DFT results

| Crystal | Symmetry | System | observed | Theory | Remark | Result |
|---|---|---|---|---|---|---|
| rhombohedral KBrCl2 | R-3m, no. 166 | - | - | DFT (PBEsol) | without LO-TO splitting | highest-frequency Γ mode without LO–TO splitting 277 cm⁻¹ |
| monoclinic CoAsO4 | C2/m, no. 12 | external pressure of 4 GPa | - | B1WC | - | calculated energy band gap 3.46 eV |
| tetragonal LaPd4Ag2 | I4/mmm, no. 139 | - | - | r2SCAN meta-GGA | - | N(E) within ~0.2 eV of E_F 0.397 states/eV per atom |
| hexagonal Na6AgAuO2 | P-6m2, no. 187 | - | - | DFT (PBEsol) | doubtful | hole conductivity effective mass (directional harmonic mean) 1.940 m_0 |
| orthorhombic TaW4Nb | Cmm2, no. 35 | - | - | DFT (PBEsol) | - | bulk resistivity at room temperature 7.1 uOhm cm |
| rhombohedral TiV2C2 | R-3m, no. 166 | - | - | DFT (PBEsol) | - | N(E) within ~0.2 eV of E_F 0.352 states/eV per atom; isotropic shear modulus μ (Hill approximation) 140.5 GPa; E_VRH 352.3 GPa; elastic constant C11 459.5 GPa; elastic constant C12 118.8 GPa; elastic constant C13 131.0 GPa |
| cubic LiNbCoAl | F-43m, no. 216 | - | - | HSE06 hybrid DFT | - | length of lattice vector a 5.886 Å; theoretical density 6.052 g cm⁻³; mean NN distance 2.548 Å; average nearest-neighbor distance around Nb (CN = 8) 2.548 Å |
| GeS2 | I-42d | -1.2% uniaxial strain along [110] | unstrained GeS2 (I-42d): volume 22.88 Å³/atom (diffraction) | HSE06 hybrid DFT | - | V/N 24.4 Å³ per atom |